compound; space group; case; functional; result; measured
Ta2MoC2; P4/nmm; -; r²SCAN; average volume per atom 12 A^3/atom; -
PON; Cmcm, no. 63; -; r²SCAN; total magnetic moment per atom 0.0 μB per atom; -
SrZr2VN5; Pnma; -; r2SCAN+rVV10; average volume per atom 12 A^3/atom; -
CuCoSe2; P63mc; -; r2SCAN+rVV10; average volume per atom 17 A^3/atom; -
Er₄Mn₃Ni₁₃B₄; Amm2, no. 38; -; r²SCAN; "G-modulus 78 GPa; Young modulus 200 GPa"; -
Zn3AlSb3; P42/nmc; -; r2SCAN+rVV10; total magnetic moment per atom 0.0 μB per atom; -
TiAsO₃; P-1, no. 2; -; r2SCAN+U+rVV10; formation energy -2.3 eV per atom; -
trigonal Mg₃As₂; -; -; r²SCAN; average volume per atom 21 A^3/atom; Mg3As2 (Pn-3m): volume = 22.70 Å³/atom (diffraction)
Cd₄BeO₅; P2₁/c, no. 14; -; r²SCAN; average volume per atom 12 A^3/atom; -
Ru₂Cu₄Si; Cm, no. 8; -; r²SCAN; formation energy -0.1 eV per atom; -
ReSi18N30H11; P1; start: r²SCAN; derived from DFT (r2SCAN); r2SCAN mean-field band gap underlying one-shot GW 1.16 eV; -
MnGaSi; P4/nmm, no. 129; -; r²SCAN; "maximum local magnetic moment 2.39 Bohr magnetons; magnetization 0.62 T; absolute spin polarisation at the Fermi level 35 %; FM stabilisation energy against the most favourable competing order 35 meV per magnetic atom"; -